Benchmark for NdCu4P2 (Pnnm)

Volume
- calculated, r2SCAN: 14.71 Å³/atom
- calculated, LDA: 13.89 Å³/atom
- expt.: 15.01 Å³/atom (diffraction)